Simulation summary

According to PBEsol, a neutral Si vacancy (site 1 of 2) in HfTiSi2O8 (space group No. 119) (36-atom host supercell, chemical potentials taken from the elemental phases) (remark: doubtful) has a defect formation enthalpy ΔH_f of 14.3 eV.
At the PBE level, Al2PAs (space group R3m) shows a CBM effective mass of 0.33 mₑ.
At the PBEsol level, WRuO4 (space group Cmmm) shows a D(E) averaged from about 0.2 eV below to about 0.2 eV above E_F of 0.451 states/eV per atom, a Hill-averaged shear modulus G_H of 116.8 GPa and a Hill-averaged Young's modulus of 307.8 GPa.
According to rigid-ion Morse (force field), Ba3SrZr2Sn2O12 (space group I4mm) has a Hill-averaged shear modulus G_H of 98.04 GPa, a Hill-averaged Young's modulus of 246.0 GPa and a maximum phonon frequency at Γ (simulation cell) of 939.2 cm⁻¹.
According to rSCAN, a sheet of AlN has an ionisation energy of 5.6 eV.
When MgO (Fm-3m) is measured, the surface energy is 1.2 J/m² (298 K). At the r2SCAN+D4 level, magnesium oxide(110) (7.5-Å-thick slab) shows a surface energy γ of 2.6 J/m².
According to PBE, MnNiAgGa(110) (space group No. 99) (8.1-Å-thick slab) has a D(E) averaged from about 0.2 eV below to about 0.2 eV above E_F of 0.673 states/eV per atom, a spin polarisation near the Fermi level of -29.54 % and a largest atomic spin magnetic moment of 3.824 μB.
At the PBE+D3(BJ) level, a freestanding sheet of SbP2 (space group No. 11) (1 monolayer) shows a WF of 4.0 eV.
According to PBE, hafnium silicate(110) (space group No. 216) (8.7-Å-thick slab) has a surface energy γ of 1.6 J/m².
In experiments on GaP (P63mc), the band gap is 2.19 eV (nanostructure, film, 10 K, photoluminescence excitation). At the HSE06@PBE level, wurtzite gallium phosphide shows a computed E_g (direct) of 2.240 eV.
At the MACE-MPA-0 (machine-learned potential) level, NiCu(110) (space group No. 221) (10.0-Å-thick slab) shows a surface energy γ of 1.7 J/m².
According to vdW-DF, a Cl-on-S substitution in orthorhombic iron disulfide (1/16 substitution) has a total spin magnetic moment of the cell of 1 μB and a largest atomic spin magnetic moment of 0.296 μB.
As measured, bulk ZnS (2H, P63mc) has a band gap of 3.91 eV (2 K, gap at Gamma). According to PBE0@PBE, 2H-zinc sulfide(10-10) (13.3-Å-thick slab) has a computed E_g (direct) of 4.045 eV.
According to PBE, the (11-20) surface of TiSiC2 (space group P63mc) (8.1 Å film) has a mean nearest-neighbour distance of 1.889 angstrom, a slab thickness d between the centres of the outermost atoms of 6.718 angstrom and a closest atom–atom distance of 1.801 angstrom.
At the PBE+D3 level, the (110) surface of NaAgO (space group I4/mmm) (19.9 Å film) shows a conduction band minimum below the vacuum level of 2.4 eV.
According to LDA, a sheet of BiInSe3 (space group R3m) (2 layers) has a hole eff. mass (directional harmonic avg.) of 0.452 mₑ.
According to HSE06@PBE, Al3P2As(100) (space group No. 31) (3.9-Å-thick slab) has an ionisation energy of 6.4 eV.
In the lab, YNbO4 (C2/c) shows a band gap of 4.1 eV (powder, absorption edge and luminescence excitation). According to PBE, yttrium niobate (space group No. 13) has a computed E_g of 3.4 eV.
At the r2SCAN level, Al5InP2As3Sb (space group No. 1) shows a formation enthalpy of -0.5 eV/atom.
At the LDA level, a freestanding sheet of BiSbSeTe2 (space group No. 12) (1 monolayer) shows an ionisation energy of 5.4 eV.
At the PBEsol level, a neutral Pd vacancy in iron palladium (space group No. 194) (supercell size: 36 atoms, chemical potential limit: Fe-rich) shows a defect formation enthalpy ΔH_f of 2.0 eV.
According to rev-vdW-DF2, neutral S on the Se site (next to 3 W) in WHfS2Se2 (space group No. 156) (supercell of 24 atoms) has a D(E) averaged from about 0.4 eV below to about 0.4 eV above E_F of 0.194 states/eV per atom.
According to PBEsol, a film with its surfaces parallel to the (100) planes of ThPd2Si2 (t ≈ 10 Å, outermost Pd atoms replaced with Ni) has a WF of 4.0 eV.
According to LDA, a neutral Cl vacancy in β-magnesium chloride (72-atom simulation cell, +1% equibiaxial strain parallel to (0001)) (remark: doubtful: a missing or small moment may come from starting with too little spin, or none) has a total spin magnetic moment of the cell of 0.000 μB and a largest atomic spin magnetic moment of 0.000 μB.
At the LDA level, PtNiSi(110) (space group No. 216) (9.7-Å-thick slab) (remark: doubtful: it includes the strain energy of another functional's geometry) shows a surface energy γ of 2.0 J/m².
According to r2SCAN, a neutral Pb vacancy in Ba3HfPb2O9 (space group No. 123) (30-atom host supercell, chemical potentials taken from the elemental phases) has a defect formation enthalpy ΔH_f of 9.1 eV.
According to PBEsol, ordered AlP0.2As0.8(100) (space group No. 44) (4.0-Å-thick slab) has a mean nearest-neighbour distance of 2.366 angstrom, a slab thickness d between the centres of the outermost atoms of 2.616 angstrom and a closest atom–atom distance of 2.297 angstrom.
According to PBE, SnGeSi2O8 (space group No. 1) has a crystallographic density D_x of 2.538 g/cm3, a mean nearest-neighbour distance of 1.687 angstrom, a lattice constant a of 5.196 angstrom, a cell length b of 7.305 angstrom, a cell length c of 7.476 angstrom and an average distance from Ge to its 4 nearest neighbors of 1.761 angstrom.
According to PBEsol, Sc2O2Se (space group No. 139) has a mean atomic volume of 14 Å^3/atom.
According to r2SCAN, a N-on-O substitution (site 1 of 4) in LuYTa2O8 (space group No. 5) (12.5% N substitution) has a lattice constant a of 6.961 angstrom, a cell length b of 10.94 angstrom, a cell length c of 5.033 angstrom, a mean dopant–nearest-neighbour distance of 2.004 angstrom and a ΔV_atom/V_atom of 1.608 %.
According to HSE06@PBE, 4H-silicon carbide(10-10) (space group No. 186) (slab thickness 8.0 Å, H-passivated) has an ionisation energy of 5.6 eV.
According to PBE, MgCdZn2O4 (space group Amm2) has a formation enthalpy of -1.6 eV/atom.